DFT results

Within PBE+D3(BJ), MoTiSe4 in P-6m2, #187 is found to have a lattice parameter a of 3.356 Å and a lattice constant c of 12.49 Å.

Se substituting for Cl in LuBi2O4Cl in P4/mmm (1 in 4) was studied in DFT-PBE, where its lattice parameter a equals 3.853 Å, its lattice constant c equals 9.039 Å, its average distance from the dopant site to its 20 nearest neighbors equals 3.617 Å and its relative variation of the volume per atom equals -0.116 %.

Within DFT-PBEsol, the In_Sn defect in SnMoSi in P3212, #153 (1 out of 9) is found to have a lattice parameter a of 4.919 Å, a lattice constant c of 6.963 Å, an average distance from the dopant site to its 10 nearest neighbors of 2.799 Å and a relative variation of the volume per atom of 0.025 %.

The Pb_Ga defect in AlGaPSb in R3m, #160 (1 out of 7) was studied in DFT-PBEsol, where its lattice parameter a equals 4.097 Å, its lattice constant c equals 20.72 Å, its average distance from the dopant site to its 4 nearest neighbors equals 2.788 Å and its relative variation of the volume per atom equals 1.897 %.

Hf substituting for Sc in ScTaO4 in Pnc2 (1 in 4) was studied in DFT-PBEsol, where its lattice parameter a equals 5.146 Å, its unit-cell parameter b equals 4.737 Å, its lattice constant c equals 5.707 Å, its average distance from the dopant site to its 6 nearest neighbors equals 2.083 Å and its relative variation of the volume per atom equals 0.425 %.

Within DFT (r2SCAN), the In_Al defect in AlGaPAs in Pmm2, #25 (1 out of 8) is found to have a lattice parameter a of 3.951 Å, a unit-cell parameter b of 3.954 Å, a lattice constant c of 5.592 Å, an average distance from the dopant site to its 4 nearest neighbors of 2.557 Å and a relative variation of the volume per atom of 1.340 %.

In experiments on CuO (C2/c), the density is 6.45 g/cm³ (298 K). CuO in P63mc was studied in DFT-PBEsol, where its lattice parameter a equals 3.083 Å, its lattice constant c equals 5.352 Å, its calculated density equals 5.997 g/cm3, its average nearest-neighbour interatomic distance equals 1.898 Å and its minimum nearest-neighbour distance equals 1.898 Å.

When SnO2 (Pbcn) is measured, a = 4.714, b = 5.727, c = 5.214 Å (powder, X-ray diffraction, on the paper's own axes). When SnO2 (cassiterite, P42/mnm) is measured, the density is 6.99 g/cm³ (pure material). α-PbO2-type tin dioxide in Pbcn, #60 was studied in DFT-PBE, where its lattice parameter a equals 4.797 Å, its unit-cell parameter b equals 5.832 Å, its lattice constant c equals 5.316 Å, its calculated density equals 6.731 g/cm3, its average nearest-neighbour interatomic distance equals 2.068 Å and its minimum nearest-neighbour distance equals 2.068 Å.

Experimentally, GaCsS2 (C2/c) has a = 10.572, b = 10.571, c = 16.085 Å (monoclinic TlGaSe2 type, layered, single crystal, 293 K, single-crystal XRD, on the paper's own axes). GaCsS2-mC16 in C2/c, #15 was studied in DFT (r2SCAN), where its lattice parameter a equals 7.487 Å, its unit-cell parameter b equals 12.32 Å, its lattice constant c equals 5.922 Å, its calculated density equals 3.521 g/cm3, its average nearest-neighbour interatomic distance equals 2.637 Å and its lattice angle β of the conventional cell equals 113.0 °.

ordered Cd0.8Zn0.2S in Cm, #8 was studied in DFT-PBEsol, where its lattice parameter a equals 13.42 Å, its unit-cell parameter b equals 4.033 Å, its lattice constant c equals 9.925 Å, its calculated density equals 4.789 g/cm3, its average nearest-neighbour interatomic distance equals 2.440 Å and its lattice angle β of the conventional cell equals 119.3 °.

Within DFT-PBE, Al5Co in P2/m, #10 (+2% biaxial epitaxial strain on (001), i.e. {111} referred to the cubic parent cell) is found to have a lattice parameter a of 4.855 Å, a unit-cell parameter b of 2.895 Å and a lattice constant c of 6.407 Å.

In experiments on GaSb (F-43m), a = 6.08 Å (sphalerite, single crystal, whisker, electron diffraction) and the density is 5.62 g/cm³ (zincblende). zinc-blende gallium antimonide in F-43m, #216 was studied in DFT-PBE, where its lattice parameter a equals 6.215 Å, its calculated density equals 5.298 g/cm3, its average nearest-neighbour interatomic distance equals 2.691 Å and its average bond length from Sb to its 4 closest atoms equals 2.691 Å.